In the lab, TaCo2 (Fd-3m) shows a volume of 12.59 Å³/atom (diffraction). Within r2SCAN meta-GGA, C15 TaCo2 in Fd-3m is found to have a mean atomic volume of 12.8 Å3/atom. Within r²SCANh, rhombohedral CsGeCl$_{3}$ (cell and ions relaxed in r2SCAN+rVV10) is found to have a calculated energy band gap of 2.51 eV.